Computed values

crystal & symmetry & system & method & remark & result & lab value \\
\hline
Co2 Fe1 Ni1 & P4/mmm, No. 123 & - & PET-OMat-S (machine-learned potential) & - & volume 11.0 Å³/atom & - \\
C$_{5}$H$_{12}$Cl$_{2}$N$_{4}$OZn & P$\bar{1}$, No. 2 & under 6 GPa pressure & DD-PBE0 & - & computed band gap 6.95 eV & - \\
Al1 F6 In1 Sr1 & P312, No. 149 & - & rMS-RPBEl & doubtful & hole mass (harmonic mean over directions) 1.872 m_e & - \\
Cr5 V3 & P4/mmm, No. 123 & - & LAK & - & density of states within about 0.2 eV of the Fermi level 0.602 states/eV per atom & - \\
Br1 Cl4 In1 K4 & Cm, No. 8 & ε$_{biax}$ = -1.2% in the (001) plane & DFT (r2SCAN) & - & longest distance from In to its first shell of neighbours 3.265 Å; strain normal to the (001) plane 0.944 % & - \\
Li1 O6 Sc1 Sn2 & R3, No. 146 & - & DFT-LDA & doubtful & hole mass (harmonic mean over directions) 3.363 m_e & - \\
Fe2 Nb1 V3 & P4/mmm, No. 123 & - & DFT (r2SCAN) & doubtful & density 7.135 g/cm³; mean distance to the nearest neighbour 2.596 Å; lattice constant a 3.013 Å; lattice constant c 9.162 Å; mean distance from the V site to its first shell of neighbours 2.577 Å & - \\
Co4 Fe3 Si1 & P4/mmm, No. 123 & - & DFT (r2SCAN) & - & volume 11.2 Å³/atom & - \\
V2SSe3 & Pmn21 & - & r²SCAN+rVV10 & - & volume 20.1 Å³/atom & - \\
ZrCrSb & Pnma & +1.6% uniaxial strain along [010] & DFT (r2SCAN) & - & longest distance from Cr to its first shell of neighbours 3.295 Å; mean transverse strain -0.562 % & - \\
Mo$_{2}$S$_{3}$ (molybdenum sesquisulfide) & P2$_{1}$/m, No. 11 & ε_[010] = +0.5%, uniaxial & GFN1-xTB (tight binding) & doubtful: it relaxed to a cell whose proportions differ from the given one's by over 8% & volume 18.8 Å³/atom & unstrained Mo2S3 (P21/m): volume 16.48 Å³/atom (diffraction) \\
As1 Co4 O4 P3 & Cm, No. 8 & - & PET-MAD-S 1.6 (machine-learned potential) & - & lowest optical phonon at the zone centre (negative if imaginary) 161.5 cm⁻¹ & - \\